DFT results

According to BLYP, rhombohedral Mg<sub>4</sub>Au<sub>3</sub>Pb (R-3m) has a mean atomic volume of 21.1 A^3/atom.
At the HSE06 level, cubic tantalum nitride shows a mean atomic volume of 10.5 A^3/atom. When TaN (P6/mmm) is measured, the volume is 11.28 Å³/atom (diffraction).
At the PBEsol level, tetragonal La<sub>2</sub>Rh<sub>4</sub>PdBi<sub>3</sub> (P-4m2) shows a mean atomic volume of 21.5 A^3/atom.
At the r2SCAN+rVV10 level, trigonal Sn<sub>2</sub>In<sub>2</sub>Te<sub>5</sub> (P3m1) (ordering with P3m1 symmetry, 21% of pairs unlike) shows a mean atomic volume of 31.5 A^3/atom.